- orthorhombic InAl3Sb4 (Pmm2): rev-vdW-DF2 volume 31.2 Å³/atom
- BaCuAs2 (Cmcm): SevenNet-l3i5 (machine-learned potential) volume 23.6 Å³/atom
- orthorhombic CsKNaLiTe2 (Pmm2): vdW-DF2 volume 37.9 Å³/atom
- cubic TaNb6Ag (Pm-3): DFT-PBEsol volume 17.7 Å³/atom
- trigonal ZnCd5Te6 (P31m): bond-order (force field) volume 32.9 Å³/atom
- orthorhombic La2TiO5 (Cmcm): r²SCAN+rVV10 volume 16.3 Å³/atom [experimental value: La2TiO5 (Pnma): volume = 15.46 Å³/atom (293 K, diffraction)]
- orthorhombic HgSiTe (Pmn2_1): SCAN+rVV10 volume 25.9 Å³/atom
- hexagonal TaVB4 (P6/mmm), m/n superlattice, m = 2, n = 2: DFT-PBEsol volume 8.4 Å³/atom
- tetragonal V2RhPt (P4/mmm): MACE-MPA-0 (machine-learned potential) volume 14.0 Å³/atom
- tetragonal PbSnAs2 (I-42d): DFT (LDA) volume 27.4 Å³/atom
- tetragonal Y3Co2Ga (P4/mmm): DFT-r2SCAN volume 20.8 Å³/atom
- trigonal Ga2AlAsSb2 (P3m1): DFT-PBEsol volume 26.8 Å³/atom
- rhombohedral RhMn (R-3m): DFT-r2SCAN (remark: not the ground state; doubtful) volume 12.2 Å³/atom [experimental value: RhMn (Pm-3m): volume = 14.10 Å³/atom (diffraction)]
- trigonal MgHgTe2 (P3m1): PET-MAD-S 1.6 (machine-learned potential) volume 34.7 Å³/atom
- MgHg3S2Te2 (R3m): MACE-MPA-0 (machine-learned potential) volume 31.5 Å³/atom
- Ge3N4 (P31c), +2.4% uniaxial strain along [11-20]: DFT-PBEsol volume 12.6 Å³/atom